First-principles data

Ga1 Ni1 Pt6 in #123
functional: WC
average DOS within approximately ±0.4 eV of the Fermi level: 1.108 states/eV per atom

rock-salt ZrN in Fm-3m
functional: MACE-MPA-0 (machine-learned potential)
G_VRH: 127.1 GPa
E_VRH: 326.0 GPa
C11: 482.6 GPa
C12: 133.6 GPa
C44: 102.5 GPa
ν_H: 0.283
lab value: shear modulus 153 GPa (rock salt, average shear modulus), Young's modulus 510 GPa (fcc), C11 471 GPa (295 K, neutron scattering), C12 88 GPa (295 K, neutron scattering), C44 138 GPa (295 K, neutron scattering), Poisson's ratio 0.25

S3 Sn2 Te1 in #156
functional: PBE+D3(BJ)
average DOS within approximately ±0.2 eV of the Fermi level: 0.391 states/eV per atom

zinc-blende SnGe
functional: DFT-PBEsol
remark: without LO-TO splitting
ω_max(Γ): 228 cm^-1